{"formula": "312 MAX phase Ti3C2Sn", "xc": "HISS", "calculated band-gap energy [eV]": 0.00}
{"formula": "BiSbTi4O11", "sg": "Cm", "xc": "hybrid DFT (HSE06)", "Bi–neighbour distance averaged over the 5 closest atoms [angstrom]": 2.342, "Sb–neighbour distance averaged over the 5 closest atoms [angstrom]": 2.282}
{"formula": "SrTiPt2Ga", "sg": "I-4m2", "xc": "hybrid DFT (HSE06)", "remark": "without LO-TO splitting", "highest-frequency Γ mode without LO–TO splitting [1/cm]": 240}
{"formula": "Pb2Sb2O4BrCl", "sg": "Amm2", "xc": "DFT (r2SCAN)", "mh* (harmonic average over directions) [m_0]": 2.014, "highest Γ-point phonon frequency of the simulation cell [1/cm]": 569.8, "PbSbO2Br–PbSbO2Cl mixing energy (Cmcm endmembers as reference) [meV atom⁻¹]": 2.720}
{"formula": "Cu3Ni", "sg": "Cmmm", "xc": "RPA@r2SCAN", "formation enthalpy [eV per atom]": 0.00}
{"formula": "Al2Co2Ge", "sg": "P-3m1", "xc": "SevenNet-0 (machine-learned potential)", "volume per atom [A^3/atom]": 13.4}
{"formula": "MgHg4Te5", "sg": "I-4m2", "xc": "DFT-PBEsol", "formation enthalpy [eV per atom]": -0.27}
{"formula": "MoYO3", "sg": "Pnma", "case": "[001] axis strained by +2.4%, remaining dimensions unchanged", "xc": "DFT (r2SCAN)", "remark": "not the ground state", "largest atomic spin magnetic moment [μ_B]": 1.941, "ΔE vs. the undeformed cell [meV atom⁻¹]": 5.608, "σ (uniaxial, tension positive) [GPa]": 6.047}
{"formula": "Ta2LuK3O8", "sg": "P-3m1", "xc": "DFT-PBEsol", "me* [m_0]": 0.53}
{"formula": "AlGaInAs3", "sg": "P3m1", "case": "uniaxial strain ∥ [0001]: -3%", "xc": "hybrid DFT (HSE06)", "calculated band-gap energy [eV]": 1.07}
{"formula": "Cd2TaTi", "sg": "P4/mmm", "xc": "hybrid DFT (HSE06)", "remark": "doubtful: the cell isn't fully relaxed", "volume per atom [A^3/atom]": 18.8}
{"formula": "Nb2Mo4RhPt", "sg": "Pmmm", "xc": "DFT (r2SCAN)", "volume per atom [A^3/atom]": 15.9}
{"formula": "ordered LuIn1.5Ga1.5N4", "sg": "P3m1", "xc": "Hartree-Fock", "lowest zone-centre optic mode frequency (negative when imaginary) [1/cm]": 38.06}
{"formula": "YSbO2S", "sg": "P3m1", "xc": "MACE-MPA-0+D3(BJ) (machine-learned potential)", "bulk elastic modulus [GPa]": 108}
{"formula": "germanium(IV) sulfide (GeS2)", "sg": "P3_121", "case": "(0001)-plane biaxial strain: -1.5%", "observed": "unstrained GeS2 (phase not stated): band gap 3.4 eV", "xc": "HISS", "calculated band-gap energy [eV]": 3.51}
{"formula": "Cs3F2Br", "sg": "P-3m1", "case": "(10-10)-plane biaxial strain: -1.5%", "xc": "PET-OMat-S (machine-learned potential)", "volume per atom [A^3/atom]": 34.1}
{"formula": "SrPd4Ag", "sg": "F-43m", "xc": "DFT (r2SCAN)", "intrinsic resistivity at 300 K [uOhm cm]": 21.7}
{"formula": "K2SeS", "sg": "P63mc", "case": "+4.5% biaxial strain in the (0001) plane", "xc": "revM06", "calculated band-gap energy [eV]": 3.94}
{"formula": "rhombohedral trinickel carbide", "case": "biaxially strained by +2% in the (10-10) plane, cell otherwise fixed", "xc": "DFT (r2SCAN)", "remark": "without LO-TO splitting", "highest-frequency Γ mode without LO–TO splitting [1/cm]": 668}
{"formula": "SnIn3Ca2", "sg": "Cm", "xc": "DFT (r2SCAN)", "DOS near EF (about ±0.2 eV) [states/eV per atom]": 0.347, "directionally averaged bare plasma frequency [eV]": 3.571, "orientation-averaged ρλ product [10⁻¹⁶ Ω m²]": 26.46}
{"formula": "AgBaSeF", "sg": "P4/nmm", "case": "[100] axis strained by +3%, remaining dimensions unchanged", "xc": "DFT (r2SCAN)", "ΔE vs. the undeformed cell [meV atom⁻¹]": 5.886, "σ (uniaxial, tension positive) [GPa]": 2.721}
{"formula": "wakefieldite (yttrium vanadate)", "observed": "static permittivity 11.03 (polycrystal, microwave TE01δ resonator)", "xc": "DFT (r2SCAN)", "static relative permittivity": 11.2}
{"formula": "RbIrTe2", "sg": "P63/mmc", "xc": "MACE-MPA-0+D3(BJ) (machine-learned potential)", "formation enthalpy [eV per atom]": -0.47}
{"formula": "Hf3GeO8", "sg": "I-42m", "xc": "r2SCAN+D3(BJ)", "average high-frequency dielectric constant": 4.519, "long-wavelength refractive index n∞ averaged over polarisation directions": 2.126, "optical birefringence (extraordinary minus ordinary)": -0.076}